First-principles data

With CHGNet 0.3.0 (machine-learned potential), we obtain for W$_{3}$Mo$_{4}$ in Fmmm, #69 (under biaxial strain of +0.8% in the (001) plane) an atomic volume of 16.1 Å3/atom.

Calculations on CSi$_{5}$N$_{8}$ in R$\bar{3}$m, #166 with PBE yield an atomic volume of 8.2 Å3/atom.

Calculations on MoNi in P4/mmm, #123 with MACE-MPA-0 (machine-learned potential) yield an elastic modulus C$_{11}$ of 342.5 GPa, an elastic modulus C$_{12}$ of 185.0 GPa, an elastic modulus C$_{13}$ of 194.3 GPa, an elastic modulus C$_{33}$ of 325.1 GPa and an elastic modulus C$_{44}$ of 83.75 GPa.

With PBE, we obtain for CsYTi2O6 in P4/mmm a harmonic average of the effective mass of holes over crystal directions of 1.544 m_e.

Calculations on 4H-germanium carbide (under biaxial strain of +1% in the (0001) plane) with LDA yield a ΔE vs. the undeformed cell of 3.689 meV atom⁻¹ and a direction-averaged in-plane stress σ$_{ip}$ (positive for tension) of 5.073 GPa.

With LDA, we obtain for Ge4SSe2Te in Pm (+2% biaxial strain in the (001) plane, other dimensions held) a theoretical direct band gap of 0.720 eV.

Calculations on CoCdCr$_{4}$O$_{8}$ in F$\bar{4}$3m, #216 with PBEsol (remark: not the ground state) yield a total magnetic moment per atom of 1.07 Bohr magnetons per atom.

Calculations on Sn$_{2}$GeSi$_{3}$N$_{8}$ in Pm, #6 (under biaxial strain of -3% in the (010) plane) with LDA yield an electron effective mass of 0.36 m_e.

Calculations on zinc-blende SiGe with PBE0@PBE yield a theoretical direct band gap of 3.179 eV.

With PET-OMat-S (machine-learned potential), we obtain for CuAu-ordered InGaSb$_{2}$ in P$\bar{4}$m2, #115 ([100] axis strained uniaxially by +0.8%) a ΔE vs. the undeformed cell of 0.363 meV atom⁻¹ and a uniaxial stress (tension positive) of 0.440 GPa.

With PET-OMat-S (machine-learned potential), we obtain for 4H-zinc sulfide in P6$_{3}$mc, #186 (input structure: variant 1 in space group P63mc) an atomic volume of 20.2 Å3/atom. In experiments on it, the volume is 19.81 Å³/atom (4-layer polytype, diffraction).

Calculations on PtMg$_{2}$ in Fm$\bar{3}$m, #225 with PBE yield a ΔH$_{f}$ of -0.61 eV atom⁻¹. Measurements on PtMg2 (I4/mcm) find a formation enthalpy of -195.6 kJ/mol (powder, 298 K, solution calorimetry in tin).

With PBE, we obtain for InBP$_{2}$ in R3m, #160 (under biaxial strain of +1.5% in the (10$\bar{1}$0) plane) a (10$\bar{1}$0) out-of-plane strain of -1.093 %.

Calculations on Th$_{2}$N$_{2}$BrCl in P2$_{1}$/m, #11 with PBEsol yield a theoretical direct band gap of 2.509 eV.

Calculations on ScGeSe$_{2}$I in I$\bar{4}$m2, #119 (under biaxial strain of -0.8% in the (001) plane) with LDA yield an atomic volume of 28.5 Å3/atom.

With GLLB-SC, we obtain for MgCd$_{2}$SSe$_{2}$ in Imm2, #44 (under biaxial strain of -3.6% in the (001) plane) a theoretical direct band gap of 2.353 eV.

Calculations on SnO$_{2}$ (tin dioxide) in P4$_{2}$/nmc, #137 with PBEsol yield a harmonic average of the effective mass of holes over crystal directions of 1.060 m_e.

Calculations on YSc2InN4 in I4/mmm (-4.5% uniaxial strain along [110]) with PBEsol yield a theoretical direct band gap of 0.432 eV.

Calculations on Pr3Fe3Zn8Ga in Pm-3m with PBE yield a unit cell dimension a of 6.554 Å.

Calculations on Li$_{2}$Mn$_{2}$CoO$_{8}$ in C2/m, #12 (under biaxial strain of +1% in the (001) plane) with PBEsol (remark: doubtful) yield a longest O–neighbour distance in the first coordination sphere of 1.970 Å and a (001) out-of-plane strain of -1.028 %.

Calculations on Nb$_{3}$Mo$_{3}$PtAl in R3, #146 with PBEsol yield a ΔH$_{f}$ of -0.26 eV atom⁻¹.

Calculations on B3 magnesium selenide with PBE yield a ΔH$_{f}$ of -1.29 eV atom⁻¹. As measured, MgSe (NaCl type (B1), Fm-3m) has a formation enthalpy of -272 kJ/mol (298 K).

With PBE, we obtain for Hf$_{2}$SiGe in Pmma, #51 a density of states within about 0.2 eV of the Fermi energy of 0.334 states/eV per atom.

Calculations on HfZrGeSiS8 in I-4 with MACE-MPA-0 (machine-learned potential) yield an elastic modulus C$_{44}$ of 24.10 GPa, a Poisson's ratio from the Hill-averaged bulk and shear moduli of 0.342, a longitudinal sound velocity v$_{l}$ (polycrystalline) of 5.437 km/s, a speed of sound (shear waves, polycrystal) of 2.667 km/s and a Θ$_{D}$ (elastic) of 334.1 K.